At the rev-vdW-DF2 level, titanium silicon carbide (#194) shows a magnetic moment of 0.00 μB/atom.

According to LDA, FeV2O4 (Fd-3m) has a magnetic moment of 0.24 μB/atom. As measured, it has a saturation moment per atom of 0.151 μB (spinel).

At the PBE+D3 level, Sc5Pb3 (#193) shows a magnetic moment of 0.00 μB/atom.

At the PBE+D3 level, VCo3 (#194) shows a magnetic moment of 0.00 μB/atom.

At the RPBE level, mercury chromium sulfide (#227) shows a magnetic moment of 0.86 μB/atom. Experimentally, HgCr2S4 (Fd-3m) has a saturation moment per atom of 0.8571 μB (2 K, SQUID magnetometry).

At the optB86b-vdW level, CdCl2-type nickel iodide (#166) (remark: in its own antiferromagnetic order) shows a magnetic moment of 0.00 μB/atom.

At the rVV10 level, KFeO2 (Pbca) (remark: in its own antiferromagnetic order) shows a magnetic moment of 0.00 μB/atom.

At the PBE0 level, palladosilicide (palladium silicide) shows a magnetic moment of 0.00 μB/atom.

According to r2SCAN+rVV10, HoIr (Pm-3m) (remark: in its own antiferromagnetic order; 4f moments left out) has a magnetic moment of 0.00 μB/atom.

At the PBE+D3 level, Er-211 (Er211) (remark: in its own antiferromagnetic order; 4f moments left out) shows a magnetic moment of 0.00 μB/atom.

At the r2SCAN+D3 level, BaGd2ZnO5 (#62) (remark: in its own antiferromagnetic order) shows a magnetic moment of 0.00 μB/atom.

According to HSEsol, Na7Co2O6 (#15) has a magnetic moment of 0.07 μB/atom.